According to HSE06, RhTeS2 in C2/m (+2.4% biaxial strain in the (001) plane) has a theoretical VBM–CBM gap of 0.00 eV. According to HSE06, SnSi₆C₇ in #119 has a theoretical VBM–CBM gap of 1.95 eV. Experimentally, Pb2ScNbO6 (alloy, Pm-3m) has a band gap of 3.2 eV (optical absorption edge). According to mBEEF, Pb2ScNbO6 in P4/mmm has a theoretical VBM–CBM gap of 1.90 eV. According to LDA, NaInP₂Se₃S₃ in #1 has a theoretical VBM–CBM gap of 1.34 eV. At the PBEsol level, Cr2Ir in Cmcm shows a theoretical VBM–CBM gap of 0.00 eV. At the LDA level, ZnHgSn₂O₆ in #146 (in the ZnHgPb₂O₆ lattice) shows a theoretical VBM–CBM gap of 0.00 eV. According to PBEsol, Rb5NaC2O6F2 in Pm has a theoretical VBM–CBM gap of 3.26 eV. According to r2SCAN, Mg2CdNi3Zn2 in Immm (on the lattice of Mg2CdPd3Zn2) has a theoretical VBM–CBM gap of 0.00 eV. At the LDA level, Y₂BiSbS₆ in #6 shows a theoretical VBM–CBM gap of 0.76 eV. At the r²SCAN+D3(BJ) level, ZnHgAl in P4/nmm shows a theoretical VBM–CBM gap of 0.00 eV. As measured, In (phase not stated) has a band gap of 0 eV (a metal, no gap). At the sX-LDA level, indium (In) in #63 shows a theoretical VBM–CBM gap of 0.00 eV. At the r2SCAN level, YPd2Ge2 in I4/mmm (+1% uniaxial strain along [100], other dimensions held) shows a theoretical VBM–CBM gap of 0.00 eV.